Computed values

Compound; Space group; Case; Functional; Volume [Å³/atom]; lab value
Cd5BeS5Se; Cm, no. 8; -; PBEsol; 23; -
La3B2C2N2; C2/m, no. 12; -; AM05; 15; -
Nb4Cu3Rh; Pmmm, no. 47; -; r2SCAN+rVV10; 15; -
K4AuI2Cl; Imma, no. 74; -; r2SCAN; 39; -
Au3Cu2; R-3m, no. 166; -; HSE06; 16; -
CrAl; Pm-3m, no. 221; -; MACE-MPA-0 (machine-learned potential); 14; -
Ta2Re4W; C2/m, no. 12; -; r2SCAN; 16; -
Nb2TaVGe2; Immm, no. 71; -; AM05; 16; -
CdZnSe2; P3m1; -1.2% biaxial strain in the (0001) plane; Stillinger-Weber (force field); 25; -
TaMo8; I4/mmm, no. 139; -; r2SCAN; 16; -
MgLaNi2Sb2; P-3m1; -; HSE06; 20; -
K2TaAlO6; I4/mmm, no. 139; -; PBEsol; 12; -
Hf6AlGa2N3; C2/m, no. 12; -; HSE06; 16; -
ordered TiSe0.75Te1.25; Cm, no. 8; -; r2SCAN+rVV10; 26; -
CaRhSe3; Cmcm; -; SevenNet-l3i5 (machine-learned potential); 22; -
Ti2Mo5; C2/m, no. 12; -; PBEsol; 15; -
Ruddlesden-Popper Ba2SnO4; I4/mmm; -1% uniaxial strain along [110]; PET-OMAD-S (machine-learned potential); 16; unstrained Ba2SnO4 (I4/mmm): volume = 16.17 Å³/atom (diffraction)
rock-salt calcia; Fm-3m, no. 225; uniaxial strain ε = -2.4% along [110]; rigid-ion Morse (force field); 13; unstrained CaO (Fm-3m): volume = 13.92 Å³/atom (298 K, diffraction)
Cr2Ru; Fd-3m; -; r2SCAN; 12; -
ordered Cs0.5Rb1.5PBr5; Pmm2, no. 25; external pressure of 1 GPa; r2SCAN; 34; -
Mn2V3AlS8; R-3m, no. 166; -; r2SCAN; 19; -
Cu2Ni3Sn2; C2/m, no. 12; (001) biaxial strain, ε = -0.75%; PET-OMat-S (machine-learned potential); 16; -
Y3LuSc2O9; P3m1; -; MACE-MPA-0 (machine-learned potential); 13; -
NiOF3; C2/m, no. 12; uniaxial strain ε = -2.4% along [010]; r2SCAN+rVV10; 12; -